Computed values

Q: What does PBEsol give for La4Ti3O12 (space group R-3) (-2.25% biaxial strain in the (0001) plane)?
A: The electron band mass is 1.72 mₑ.

Q: What does PET-OMAD-S+D3(BJ) (machine-learned potential) give for In2PI (space group #160)?
A: The C44 is 5.45 GPa and the Poisson's ratio (Voigt–Reuss–Hill average) is 0.305.

Q: What does PBEsol give for Ti6IrAu (space group #200)?
A: The computed electronic band gap is 0.0 eV.

Task: estimate the AM05 result for ZrHfO4 (space group P-4m2) (-2% biaxial strain in the (001) plane).
Answer: volume 11 A^3/atom

Task: estimate the GLLB-SC result for delafossite CuRhO2 (space group R-3m) (-1.6% uniaxial strain along [1-100]).
Answer: computed electronic band gap 1.6 eV
Experimentally, unstrained CuRhO2 (3-layer polytype, R-3m) has a band gap of 1.9 eV (powder, absorption edge in diffuse reflectance).

Task: estimate the PBE0@PBE result for wurtzite ZnSe (space group #186).
Answer: computed direct gap Eg,dir 3.210 eV
Experimentally, ZnSe (P63mc) has a band gap of 2.8 eV (wurtzite).

Q: What does PBE give for CoFe3B4 (space group Pm) (-2.4% biaxial strain in the (010) plane)?
A: The volume is 8 A^3/atom.

Task: estimate the PBEsol result for HgZnTe2 (space group P3m1) (+1.5% uniaxial strain along [0001], other dimensions held) (remark: without LO-TO splitting).
Answer: maximum zone-center phonon frequency (no LO-TO splitting) 165 1/cm